First-principles data

Crystal & Symmetry & System & Functional & VBM depth below vacuum [eV] & measured \\
\hline
(100)-oriented Na2LiCo3O6 surface & C2/m & film 6.3 angstroms in thickness & PBE & 3.08 & - \\
alpha-tin selenide & Pnma & two-dimensional crystal, N = 2 layers & PBE & 4.37 & SnSe (orthorhombic (GeS-type, Pnma)): ionisation energy = 4.92 eV ((100) face, XPS secondary cut-off) \\
ordered Ge0.5Sn0.5I2 & - & two-dimensional crystal & LDA & 6.08 & - \\
(11-20)-oriented ordered Cd0.5Hg0.5S0.5Se0.5 surface & R3m & film 4.2 angstroms in thickness & LDA & 5.72 & - \\